{"formula": "GeBiSb3S7", "sg": "P3m1", "case": "at 2 GPa", "xc": "r2SCAN+rVV10", "mean atomic volume [Å3/atom]": 22.8}
{"formula": "CsCl-type RuSi", "sg": "Pm-3m", "case": "at 6 GPa", "xc": "PW91", "mean atomic volume [Å3/atom]": 12.5}
{"formula": "minrecordite (CaZnC2O6)", "xc": "MACE-MPA-0 (machine-learned potential)", "mean atomic volume [Å3/atom]": 11.2}
{"formula": "Fe2Ni", "sg": "Fd-3m", "xc": "EAM (force field)", "mean atomic volume [Å3/atom]": 11.1}
{"formula": "SiSn", "sg": "Cm", "case": "+2% biaxial strain in the (001) plane", "xc": "GFN1-xTB (tight binding)", "mean atomic volume [Å3/atom]": 27.5}
{"formula": "ordered Cd0.5Zn0.5O", "sg": "R3m", "xc": "PBE+D4", "mean atomic volume [Å3/atom]": 14.3}
{"formula": "rutile SnO2", "sg": "P42/mnm", "xc": "r2SCAN+SOC", "mean atomic volume [Å3/atom]": 12.1, "experiment": "volume = 11.92 Å³/atom (diffraction)"}
{"formula": "ordered W0.5Mo0.5Te2", "sg": "P-6m2", "case": "at 1 GPa", "xc": "DFT-LDA", "mean atomic volume [Å3/atom]": 23.3}
{"formula": "wurtzite BP", "sg": "P6_3mc", "case": "biaxially strained by +0.5% in the (0001) plane", "xc": "GGA-PBE", "mean atomic volume [Å3/atom]": 11.9, "experiment": "unstrained BP (F-43m): volume = 11.68 Å³/atom (diffraction)"}
{"formula": "In4Al2As3Sb3", "sg": "Cm", "xc": "GGA-PBE", "mean atomic volume [Å3/atom]": 30.6}
{"formula": "L21 Ni2MnGa", "case": "-0.75% uniaxial deformation along [111]", "xc": "SevenNet-0 (machine-learned potential)", "mean atomic volume [Å3/atom]": 12.1}
{"formula": "Ca3GeS", "sg": "Imma", "xc": "r2SCAN meta-GGA", "mean atomic volume [Å3/atom]": 28.4}
{"formula": "NiV2", "sg": "Fm-3m", "xc": "PET-OMat-S (machine-learned potential)", "mean atomic volume [Å3/atom]": 14.5}
{"formula": "NbMo2CN2", "sg": "P-6m2", "xc": "GGA-PBEsol", "mean atomic volume [Å3/atom]": 10.2}
{"formula": "ThCr2Si2-type BaFe2As2", "xc": "PET-OMAD-S (machine-learned potential)", "mean atomic volume [Å3/atom]": 18.9, "experiment": "volume = 20.43 Å³/atom (293 K, diffraction)"}
{"formula": "Na2YAuCl6", "sg": "Fm-3m", "xc": "PET-OMat-S (machine-learned potential)", "mean atomic volume [Å3/atom]": 30.2}
{"formula": "AlB2As3", "sg": "P3m1", "xc": "GGA-PBEsol", "mean atomic volume [Å3/atom]": 16.5}
{"formula": "InAgF2Cl2", "sg": "P4mm", "xc": "PBE+D3(BJ)", "mean atomic volume [Å3/atom]": 18.2}
{"formula": "ScAlN2", "sg": "P-4m2", "xc": "MACE-MPA-0 (machine-learned potential)", "mean atomic volume [Å3/atom]": 12.5}
{"formula": "EuFe2PAs", "sg": "I4mm", "case": "-0.8% uniaxial deformation along [100]", "xc": "SevenNet-0 (machine-learned potential)", "mean atomic volume [Å3/atom]": 16.2}
{"formula": "ordered Sn0.5Si1.5GeC", "sg": "Amm2", "xc": "PET-OMAD-S (machine-learned potential)", "mean atomic volume [Å3/atom]": 16.4}
{"formula": "MgZn2O3", "sg": "P3m1", "case": "at 4 GPa", "xc": "rigid-ion Morse (force field)", "mean atomic volume [Å3/atom]": 11.5}
{"formula": "ZnLa2O4", "sg": "I4/mmm", "xc": "GGA-PBEsol", "mean atomic volume [Å3/atom]": 13.6}
{"formula": "ordered Mg0.625Zn0.375O", "sg": "R3m", "xc": "GGA-PBE", "mean atomic volume [Å3/atom]": 9.9}
{"formula": "PbCdSeTe", "sg": "R3m", "case": "at 8 GPa", "xc": "PET-OMat-S (machine-learned potential)", "mean atomic volume [Å3/atom]": 25.8}
{"formula": "Y2Ga2AlInN6", "sg": "P1", "case": "-0.8% biaxial strain in the (001) plane", "xc": "GGA-PBE", "mean atomic volume [Å3/atom]": 13.9}
{"formula": "LiGaAs2O7", "sg": "C2", "xc": "vdW-DF-C09", "mean atomic volume [Å3/atom]": 11.6}
{"formula": "TiTaSi2", "sg": "Pm", "case": "at 7.5 GPa", "xc": "PET-MAD-S 1.6 (machine-learned potential)", "remark": "doubtful: the cells may differ in a second way, such as a distortion that only some of them made, so their differences needn't come from the stated change", "mean atomic volume [Å3/atom]": 14.4}
{"formula": "CrWN2", "sg": "P-6m2", "xc": "GGA-PBEsol", "mean atomic volume [Å3/atom]": 9.1}
{"formula": "Re3B", "sg": "Cmcm", "case": "biaxially strained by -1.5% in the (001) plane", "xc": "r2SCAN meta-GGA", "mean atomic volume [Å3/atom]": 12.2, "experiment": "unstrained Re3B (Cmcm): volume = 12.21 Å³/atom (diffraction)"}
{"formula": "BaSrCoNiO5", "sg": "Pmmm", "case": "at 2 GPa", "xc": "PET-OMat-S (machine-learned potential)", "mean atomic volume [Å3/atom]": 13.2}
{"formula": "Dy3Mn2Co9B4", "sg": "P6/mmm", "xc": "GGA-PBE", "mean atomic volume [Å3/atom]": 12.0}